DFT results

When rhombohedral La$_4$Zn$_3$ in R$\bar{3}$ is calculated with r2SCAN+SOC, the cell volume per atom is 27.4 Å³ per atom.

We ran DFT (PBEsol) on monoclinic CaCu$_2$Sn$_2$ in C2/m and found that its cell volume per atom is 20.7 Å³ per atom.

We ran rSCAN on tetragonal CdSc$_2$O$_4$ in P$\bar{4}$2m and found that its cell volume per atom is 16.5 Å³ per atom.

We ran EAM (force field) on CoNi4Ag3 in P4mm and found that its cell volume per atom is 13.7 Å³ per atom.

We ran r2SCAN+D3(BJ) on monoclinic C$_4$Cl$_2$F$_6$Te in C2/c and found that its cell volume per atom is 17.0 Å³ per atom.

We ran r2SCAN meta-GGA on Pb2TiO4 in I4/mmm (at 3 GPa) and found that its cell volume per atom is 13.8 Å³ per atom.

When C9H3Cl2NO2S in C2/c (at 1.5 GPa) is calculated with r2SCAN+D4, the cell volume per atom is 11.8 Å³ per atom. As measured, C9H3Cl2NO2S (C2/c) at ambient pressure has a volume of 13.11 Å³/atom (120 K, diffraction).

When Mg6Te5Se in C2/m is calculated with SevenNet-0 (machine-learned potential), the cell volume per atom is 25.7 Å³ per atom.

We ran r2SCAN meta-GGA on trigonal Nb$_2$Mo$_2$CN$_3$ in P3m1 (+2.4% uniaxial deformation along [0001]) and found that its cell volume per atom is 10.8 Å³ per atom.

When Cs2NaBi in P63/mmc is calculated with r2SCAN meta-GGA, the cell volume per atom is 48.2 Å³ per atom.

We ran MS-PBEl on Cs2LiYI6 in Fm-3m (+2% uniaxial strain along [110]) and found that its cell volume per atom is 46.8 Å³ per atom.

When tetragonal Ni$_9$GeSb$_2$ in P4/mmm (-2% uniaxial deformation along [001]) is calculated with DFT (PBEsol), the cell volume per atom is 11.9 Å³ per atom.

We ran SevenNet-l3i5 (machine-learned potential) on orthorhombic Ag$_{12}$CuAu in Cmmm (-0.5% uniaxial deformation along [100]) and found that its cell volume per atom is 17.6 Å³ per atom.

We ran HSE06 hybrid DFT on Tl2WBr6 in Fm-3m (-3% biaxial strain in the (111) plane) (remark: doubtful: the cells may be in different spin or electronic states, so their differences needn't come from the stated change) and found that its cell volume per atom is 30.7 Å³ per atom.

When monoclinic Pb$_4$Zn$_2$Se$_3$Te$_3$ in C2/m (under 4.5 GPa) is calculated with DFT (PBEsol), the cell volume per atom is 25.2 Å³ per atom.

We ran r2SCAN meta-GGA on orthorhombic FeAu$_4$Cu$_3$ in Pmmm and found that its cell volume per atom is 14.7 Å³ per atom.